MnGaAl in Amm2; r2SCAN meta-GGA; B_0: 93 GPa
half-Heusler YNiBi; r2SCAN meta-GGA; B_0: 88 GPa
tetragonal ZrMoO4 in I4_1/amd, tetragonal; r²SCAN+U; B_0: 271 GPa
trirutile Cr2WO6; r²SCAN+U+rVV10; B_0: 239 GPa
tetragonal Ru4ZnSi3 in P4/mmm, tetragonal; r2SCAN meta-GGA; B_0: 264 GPa
tetragonal barium tritelluride in P-42_1m, tetragonal; r2SCAN meta-GGA; B_0: 26 GPa
monoclinic MnB2O4 in P2_1/c, monoclinic; r²SCAN+U; B_0: 176 GPa
BiInTe in R-3m; r²SCAN+rVV10; B_0: 26 GPa
tetragonal Mn2FeB2 in P4/mbm, tetragonal; r2SCAN meta-GGA; B_0: 220 GPa
monoclinic In2AlAsSe3 in Cm, monoclinic; r²SCAN+rVV10; B_0: 36 GPa
TiMo in Cmmm; r2SCAN meta-GGA; B_0: 184 GPa
hexagonal Sr2Pt7Al12 in P-6, hexagonal; r2SCAN meta-GGA; B_0: 124 GPa
orthorhombic KSi2N3 in Cmc2_1, orthorhombic; r2SCAN meta-GGA; B_0: 200 GPa
tetragonal Ra3In2O5F2 in I4/mmm, tetragonal; r2SCAN meta-GGA; B_0: 90 GPa
CaFeO(AsO4) in P-1; r²SCAN+U; B_0: 111 GPa
beta-ZnP2 in P21/c; r2SCAN meta-GGA; B_0: 76 GPa; vs measured: bulk modulus 64.5 GPa (single crystal, ultrasonic velocities)
trigonal MnFeGa in P3m1, trigonal; r2SCAN meta-GGA; B_0: 139 GPa
MgHg2Se3 in Imm2; r²SCAN+U; B_0: 49 GPa
HfCrSi in Pnma, no spin; r2SCAN meta-GGA; B_0: 188 GPa
tetragonal SrNi4Sn2 in I4/mcm, tetragonal; r2SCAN meta-GGA; B_0: 111 GPa
3R-copper(I) ferrite; r²SCAN+U+rVV10; B_0: 163 GPa; vs measured: bulk modulus 156 GPa (delafossite, powder, 3rd-order Birch-Murnaghan fit, high-pressure XRD)
rhombohedral ScInTe2 in R-3m, rhombohedral; r²SCAN+rVV10; B_0: 37 GPa
chalcopyrite LiGaTe2 in I-42d; r2SCAN meta-GGA; B_0: 30 GPa
MgTi5N6 in C2/m; r2SCAN meta-GGA; B_0: 274 GPa